Benchmark for EuIr2Si2 (I4/mmm)

Debye temperature
- calculated, r²SCAN0: 388 K
- calculated, LDA: 390 K
- calculated, PBE: 371 K
- calculated, HSE06: 382 K
- calculated, PBE+D3: 388 K
- calculated, optB88-vdW: 364 K
- calculated, HSE06+D3: 407 K
- calculated, PBEsol: 385 K
- calculated, r²SCAN+D4: 391 K
- calculated, PBE0: 385 K
- calculated, AM05: 387 K
- calculated, r2SCAN: 385 K
- calculated, RPBE: 363 K
- calculated, vdW-DF-cx: 382 K
- lab: 270 K (single crystal, calorimetric, low-temperature specific heat)

Plasma energy
- calculated, r2SCAN: 3.19 eV
- lab: 3 eV (single crystal, infrared reflectivity)

Volume
- calculated, PBEsol: 16.67 Å³/atom
- calculated, revPBE+D3: 16.41 Å³/atom
- calculated, r²SCAN+D4: 16.9 Å³/atom
- calculated, optB86b-vdW: 17.02 Å³/atom
- calculated, PBE+D3: 16.67 Å³/atom
- calculated, optB88-vdW: 17.33 Å³/atom
- calculated, HSEsol: 16.81 Å³/atom
- calculated, r2SCAN: 17.09 Å³/atom
- calculated, PBE0: 17.25 Å³/atom
- calculated, PBE: 17.25 Å³/atom
- calculated, LDA: 16.32 Å³/atom
- calculated, SevenNet-l3i5 (machine-learned potential): 17.49 Å³/atom
- calculated, rev-vdW-DF2: 17.03 Å³/atom
- calculated, HSE06: 17.22 Å³/atom
- lab: 16.78 Å³/atom (diffraction)